First-principles data

## C10H20MgO12 (space group P-1), at 1 GPa
r2SCAN results
calculated lowest direct bandgap: 3.365 eV

## Ge7Si (space group Cm), +2.25% uniaxial strain along [100], other dimensions held
rSCAN results
calculated lowest direct bandgap: 0.359 eV

## ε-FeSi (space group P213, #198), -1.5% equibiaxial strain in (110)
HSE06 results
calculated lowest direct bandgap: 1.515 eV
median optical excitation energy: 4.789 eV
E_strained − E_unstrained: 9.128 meV atom⁻¹
mean in-plane stress (negative in compression): -9.295 GPa
experiment: unstrained FeSi (P213): smallest direct gap 0.08 eV (single crystal, 4.2 K, infrared reflectivity and THz spectroscopy)

## monoclinic Rb2GeCl4 (space group C2/m, #12)
RS-DDH results
calculated lowest direct bandgap: 5.075 eV

## tetragonal Al4P3Bi (space group I-42m, #121), cell parameters taken from Ga4P3Bi
r²SCAN+D4 results
calculated lowest direct bandgap: 1.329 eV

## Li2BaAsP (space group I4mm)
HSE06 results
calculated lowest direct bandgap: 1.045 eV

## rhombohedral BeCd6Te7 (beryllium cadmium telluride) (space group R3, #146)
GW (G0W0 from r²SCAN) results
calculated lowest direct bandgap: 1.962 eV

## tetragonal Ca3HfTiO7 (calcium hafnium titanium oxide) (space group I4mm, #107)
GW (G0W0 from HSE06) results
calculated lowest direct bandgap: 4.375 eV

## cubic Na3SbSe4, pressure: 1.5 GPa
PBEsol results
calculated lowest direct bandgap: 0.764 eV

## monoclinic AgNCO (space group P21/m, #11)
evGW@r²SCAN results
calculated lowest direct bandgap: 6.052 eV

## orthorhombic Rb2Ag2HfSe4 (rubidium silver hafnium selenide) (space group C222, #21), cell parameters taken from Rb2Ag2HfS4
PBEsol results
calculated lowest direct bandgap: 1.913 eV

## orthorhombic Cd2SnZnO4 (cadmium tin zinc oxide) (space group Imm2, #44)
HSE06 results
calculated lowest direct bandgap: 1.906 eV